Calculated properties

Within GGA-PBE, wolframite-type ScTaO4 (uniaxially strained by -1% along [100]) is found to have a cell length a of 4.785 Å, a lattice parameter b of 5.774 Å, a lattice parameter c of 5.167 Å, a calculated density of 6.746 g cm⁻³, an avg. NN distance rNN of 1.968 Å and a min. Sc–1NN distance of 2.088 Å.

Within GGA-PBEsol, TiO2 (titanium oxide) in Pnma, No. 62 (remark: doubtful) is found to have a cell length a of 5.935 Å.

Ni2AlAs in Pmn21 (+0.8% biaxial strain in the (001) plane) was studied in GGA-PBE, where its cell length a equals 3.539 Å, its lattice parameter b equals 5.436 Å, its lattice parameter c equals 5.677 Å, its calculated density equals 6.669 g cm⁻³, its avg. NN distance rNN equals 2.377 Å and its min. Al–1NN distance equals 2.401 Å.

Within GGA-PBEsol, hcp Hf is found to have a cell length a of 3.166 Å, a lattice parameter c of 5.005 Å, a calculated density of 13.64 g cm⁻³ and an avg. NN distance rNN of 3.099 Å. When Hf (P63/mmc) is measured, a = 3.194, c = 5.051 Å (hcp (A3)) and the density is 13.3 g/cm³ (hcp (A3 type), 293 K, X-ray density).

Within GGA-PBEsol, La2YLuO6 (lanthanum yttrium lutetium oxide) in P3m1, No. 156 is found to have a cell length a of 3.761 Å, a lattice parameter c of 11.67 Å, a calculated density of 7.405 g cm⁻³, an avg. NN distance rNN of 2.310 Å, a min. Lu–1NN distance of 2.166 Å and a first-shell Lu bond distance (max.) of 2.221 Å.

Zn3Mn4O6F6 in I-43m, No. 217 was studied in PBE+U, where its cell length a equals 8.206 Å.

Within GGA-PBE, AuCu9Ga2 intermetallic in P3m1, No. 156 is found to have a cell length a of 2.729 Å, a lattice parameter c of 25.11 Å, a calculated density of 9.313 g cm⁻³, an avg. NN distance rNN of 2.589 Å, a min. Au–1NN distance of 2.729 Å and a first-shell Au bond distance (max.) of 2.793 Å.

Within GGA-PBEsol, IrPt3Si4 in Pm is found to have a cell length a of 5.476 Å, a lattice parameter b of 3.586 Å, a lattice parameter c of 5.949 Å, a calculated density of 12.64 g cm⁻³, an avg. NN distance rNN of 2.407 Å and an angle β between the conventional lattice vectors a and c of 90.33 °.

NaO (sodium oxide) in P-62m, No. 189 (under biaxial strain of -1.6% in the (11-20) plane) was studied in GGA-PBE, where its cell length a equals 6.218 Å, its lattice parameter c equals 4.436 Å, its calculated density equals 2.584 g cm⁻³, its avg. NN distance rNN equals 1.957 Å, its min. Na–1NN distance equals 2.321 Å and its first-shell Na bond distance (max.) equals 2.484 Å. In experiments on unstrained NaO (P-62m), a = 6.22, c = 4.47 Å. In experiments on unstrained NaO (hexagonal, P-62m), the density is 2.6 g/cm³.

Within GGA-PBEsol, M'-LuTaO4 (under biaxial strain of +2% in the (001) plane) is found to have a cell length a of 5.158 Å, a lattice parameter b of 5.494 Å, a lattice parameter c of 5.165 Å, a calculated density of 9.583 g cm⁻³, an avg. NN distance rNN of 1.976 Å and a min. Lu–1NN distance of 2.220 Å. In the lab, LuTaO4 (M'-type fergusonite, P2/a, P2/c) shows a = 5.237, b = 5.424, c = 5.058 Å (ceramic, P2/a setting, powder XRD, on the paper's own axes). In the lab, unstrained LuTaO4 (phase not stated) shows a density of 9.75 g/cm³.

Within GGA-PBEsol, rutile NiF2 in P42/mnm (-0.8% biaxial strain in the (001) plane) is found to have a cell length a of 4.597 Å, a lattice parameter c of 3.063 Å, a calculated density of 4.962 g cm⁻³, an avg. NN distance rNN of 1.971 Å, a min. F–1NN distance of 1.971 Å and a first-shell F bond distance (max.) of 1.995 Å. When unstrained NiF2 (P42/mnm) is measured, a = 4.651, c = 3.084 Å (diffraction) and the density is 4.7 g/cm³ (298 K).

Within r²SCAN, HfTiNb2C2N2 in P3m1, No. 156 (uniaxially strained by +1% along [11-20]) is found to have a cell length a of 3.074 Å, a lattice parameter c of 10.68 Å, a calculated density of 8.761 g cm⁻³, an avg. NN distance rNN of 2.196 Å, a min. Hf–1NN distance of 2.230 Å and a first-shell Hf bond distance (max.) of 2.283 Å.

FeNbS4 (iron niobium sulfide) in P-6m2, No. 187 was studied in PBE+D3(BJ), where its cell length a equals 3.230 Å, its lattice parameter c equals 11.37 Å, its calculated density equals 4.476 g cm⁻³ and its avg. NN distance rNN equals 2.365 Å.

Within GGA-PBE, Pb2SnS2Se in P3m1, No. 156 is found to have a cell length a of 4.258 Å, a lattice parameter c of 10.45 Å, a calculated density of 6.846 g cm⁻³ and an avg. NN distance rNN of 2.974 Å.

ordered Ge0.5Si0.5O2 in Cmmm, No. 65 (uniaxially strained by -2.4% along [100]) was studied in GGA-PBE, where its cell length a equals 5.979 Å, its lattice parameter b equals 6.184 Å, its lattice parameter c equals 2.826 Å, its calculated density equals 5.234 g cm⁻³, its avg. NN distance rNN equals 1.804 Å and its min. O–1NN distance equals 1.772 Å.

Ba2NiMoSe6 (barium nickel molybdenum selenide) in Fm-3m, No. 225 (at a pressure of 6 GPa) was studied in GGA-PBEsol, where its cell length a equals 9.618 Å, its calculated density equals 6.743 g cm⁻³, its avg. NN distance rNN equals 2.567 Å, its min. Mo–1NN distance equals 2.466 Å, its first-shell Mo bond distance (max.) equals 2.466 Å and its relative change in volume ΔV/V0 equals -6.946 %.

Within DFT-LDA, Mo2N (molybdenum nitride) in R-3m, No. 166 is found to have a cell length a of 2.863 Å, a lattice parameter c of 14.71 Å, a calculated density of 9.820 g cm⁻³ and an avg. NN distance rNN of 2.119 Å. Experiment gives Mo2N (cubic, Fm-3m) a density of 9.46 g/cm³ (298 K).

Ba4ZrSnO8 in C2/m was studied in DFT-LDA, where its cell length a equals 13.90 Å, its lattice parameter b equals 4.141 Å, its lattice parameter c equals 8.232 Å, its calculated density equals 6.513 g cm⁻³, its avg. NN distance rNN equals 2.223 Å and its angle β between the conventional lattice vectors a and c equals 107.2 °.

Within GGA-PBEsol, YNi2Al3 intermetallic in P6/mmm, No. 191 is found to have a cell length a of 8.942 Å, a lattice parameter c of 4.037 Å, a calculated density of 5.118 g cm⁻³ and an avg. NN distance rNN of 2.559 Å. Experiment gives it a = 9.02, c = 4.07 Å (HoNi2.6Ga2.4 type).

Cu2NiIn intermetallic in F-43m, No. 216 (at a pressure of 10 GPa) was studied in GGA-PBE, where its cell length a equals 5.928 Å, its calculated density equals 9.584 g cm⁻³, its avg. NN distance rNN equals 2.567 Å and its average In-site bond length (8 nearest neighbors) equals 2.567 Å.

Pb2HfTaO6 (lead hafnium tantalum oxide) in P4/mmm, No. 123 (under biaxial strain of +1% in the (001) plane) was studied in GGA-PBEsol, where its cell length a equals 4.120 Å, its lattice parameter c equals 8.099 Å, its calculated density equals 10.51 g cm⁻³, its avg. NN distance rNN equals 2.196 Å, its min. O–1NN distance equals 1.977 Å and its first-shell O bond distance (max.) equals 2.073 Å.

Sb2RuAlO6 in C2/m (at 6 GPa) was studied in GGA-PBEsol, where its cell length a equals 5.688 Å, its lattice parameter b equals 5.259 Å, its lattice parameter c equals 7.504 Å, its calculated density equals 6.931 g cm⁻³, its avg. NN distance rNN equals 1.924 Å and its min. Al–1NN distance equals 1.812 Å.

Cd2SSe in P3m1 was studied in GGA-PBEsol, where its cell length a equals 4.216 Å, its lattice parameter c equals 6.883 Å, its calculated density equals 5.265 g cm⁻³, its avg. NN distance rNN equals 2.555 Å, its min. Se–1NN distance equals 2.613 Å and its first-shell Se bond distance (max.) equals 2.642 Å.

Within GGA-PBE, SiSbAsO7 in P63, No. 173 (at a pressure of 20 GPa) is found to have a cell length a of 4.710 Å, a calculated density of 4.868 g cm⁻³, an avg. NN distance rNN of 1.725 Å, a min. Si–1NN distance of 1.729 Å, a first-shell Si bond distance (max.) of 1.788 Å and a relative change in volume ΔV/V0 of -20.14 %.

SnGe2Si3N8 in C2/m, No. 12 was studied in GGA-PBEsol, where its cell length a equals 9.955 Å, its lattice parameter b equals 5.729 Å, its lattice parameter c equals 5.781 Å, its calculated density equals 5.665 g cm⁻³, its avg. NN distance rNN equals 1.856 Å and its angle β between the conventional lattice vectors a and c equals 125.1 °.

Within r²SCAN, beta′-AgZn in Pm-3m (+2% uniaxial strain along [111]) is found to have a cell length a of 3.154 Å, a calculated density of 9.173 g cm⁻³, an avg. NN distance rNN of 2.717 Å, a min. Ag–1NN distance of 2.717 Å, a first-shell Ag bond distance (max.) of 2.775 Å and a strain averaged over the two transverse directions of -0.434 %. Experiment gives unstrained AgZn (CsCl type (B2), Pm-3m) a = 3.162 Å.

Within GGA-PBEsol, K3Cl2Br in I4/mmm, No. 139 (uniaxially strained by +3% along [110]) is found to have a cell length a of 4.560 Å, a lattice parameter c of 18.98 Å, a calculated density of 2.257 g cm⁻³, an avg. NN distance rNN of 3.118 Å, a min. Cl–1NN distance of 3.093 Å and a first-shell Cl bond distance (max.) of 3.278 Å.

Within GGA-PBEsol, GeSc2Se2Te2 in Imm2, No. 44 (uniaxially strained by +1% along [010]) is found to have a cell length a of 5.589 Å, a lattice parameter b of 5.747 Å, a lattice parameter c of 11.12 Å, a calculated density of 5.356 g cm⁻³, an avg. NN distance rNN of 2.698 Å and a min. Sc–1NN distance of 2.604 Å.

Within PBE+U, AgTl2CoF6 in C2/m is found to have a cell length a of 10.67 Å, a lattice parameter b of 6.035 Å, a lattice parameter c of 6.035 Å and an angle β between the conventional lattice vectors a and c of 124.2 °.

CdMg3S3Te in P3m1, No. 156 (under biaxial strain of -1% in the (0001) plane) was studied in r²SCAN, where its cell length a equals 4.144 Å, its lattice parameter c equals 13.71 Å, its calculated density equals 3.331 g cm⁻³, its avg. NN distance rNN equals 2.499 Å, its min. S–1NN distance equals 2.442 Å and its first-shell S bond distance (max.) equals 2.552 Å.

Within GGA-PBE, Ga3NPAs in P3m1, No. 156 (under biaxial strain of -2.4% in the (11-20) plane) is found to have a cell length a of 3.694 Å, a lattice parameter c of 9.011 Å, a calculated density of 5.025 g cm⁻³, an avg. NN distance rNN of 2.169 Å, a min. N–1NN distance of 1.954 Å and a first-shell N bond distance (max.) of 2.252 Å.

Within GGA-PBE, V3Mn2Ga6 intermetallic in Pmmn, No. 59 is found to have a cell length a of 5.153 Å, a lattice parameter b of 8.377 Å and a lattice parameter c of 7.361 Å.